trigonal CsFeTiO4 (P321), transition: Néel by r2SCAN+U fit to orders → Curie-Weiss temperature by the fit to orders -1241 K, magnon bandwidth by the fit to orders 122 meV, magnon speed by the fit to orders 43.3 km/s
orthorhombic AgPdF3 (Imma), transition: Néel by r2SCAN fit to orders → Curie-Weiss temperature by the fit to orders -868 K, magnon bandwidth by the fit to orders 213 meV, magnon speed by the fit to orders 83.0 km/s
FeGaS3 (Cmc21), transition: Néel by r2SCAN+rVV10 fit to orders → Curie-Weiss temperature by the fit to orders -2740 K, magnon bandwidth by the fit to orders 249 meV, magnon speed by the fit to orders 105.2 km/s
rhombohedral Rb2Ba2V3F12 (R-3m), transition: Curie by r2SCAN+U fit to orders → Curie-Weiss temperature by the fit to orders -79 K
triclinic TlCoF6 (P-1), transition: Néel by r2SCAN+U fit to orders → Curie-Weiss temperature by the fit to orders -34 K, magnon bandwidth by the fit to orders 4 meV, magnon speed by the fit to orders 2.3 km/s
CoFe2GeO6 (R3), transition: Curie by r2SCAN+U fit to orders → Curie-Weiss temperature by the fit to orders -232 K
monoclinic vanadium oxyhydroxide (Pc), transition: Néel by r2SCAN+U fit to orders → Curie-Weiss temperature by the fit to orders 85 K, magnon bandwidth by the fit to orders 96 meV, magnon speed by the fit to orders 13.1 km/s
rhombohedral CrCl3 (R-3), transition: Curie by r2SCAN+rVV10 fit to orders → Curie-Weiss temperature by the fit to orders 50 K, magnon bandwidth by the fit to orders 16 meV, spin-wave stiffness by the fit to orders 14 meV Å² [lab value: highest magnon energy = 8 meV (at 5 K, by inelastic neutron scattering, on a single crystal); CrCl3 (phase not stated): Curie-Weiss temperature = 30 K]
tetragonal RbMnP (P4/nmm), transition: Néel by r2SCAN+rVV10 fit to orders → Curie-Weiss temperature by the fit to orders -2377 K, magnon bandwidth by the fit to orders 152 meV, magnon speed by the fit to orders 39.8 km/s
Fe3O2Br5 (Imm2), transition: Néel by r2SCAN+U+rVV10 fit to orders → Curie-Weiss temperature by the fit to orders -1084 K
orthorhombic MnVO3 (Cmcm), transition: Curie by r2SCAN+U fit to orders → Curie-Weiss temperature by the fit to orders 20 K, magnon bandwidth by the fit to orders 131 meV, spin-wave stiffness by the fit to orders 29 meV Å² [lab value: MnVO3 (MnVO3 II, orthorhombic distorted perovskite, Pnma): Curie-Weiss temperature = -250 K (Curie-Weiss fit above 100 K)]
monoclinic FeGa4N5 (C2), transition: Néel by r2SCAN+rVV10 fit to orders → Curie-Weiss temperature by the fit to orders -1945 K, magnon bandwidth by the fit to orders 178 meV, magnon speed by the fit to orders 62.8 km/s
FeOF (Pmn21), transition: Néel by r2SCAN fit to orders → Curie-Weiss temperature by the fit to orders -1890 K, magnon bandwidth by the fit to orders 145 meV, magnon speed by the fit to orders 49.9 km/s
cubic perovskite AgNiF3, transition: Néel by r2SCAN+U fit to orders → Curie-Weiss temperature by the fit to orders -325 K, magnon bandwidth by the fit to orders 78 meV, magnon speed by the fit to orders 26.9 km/s
LiCr2O4 (Pmc21), transition: Curie by r2SCAN+U fit to orders → Curie-Weiss temperature by the fit to orders 695 K, magnon bandwidth by the fit to orders 323 meV, spin-wave stiffness by the fit to orders 68 meV Å²
tetragonal Co5S4Br2 (P-4m2), transition: Néel by r2SCAN+rVV10 fit to orders → Curie-Weiss temperature by the fit to orders -989 K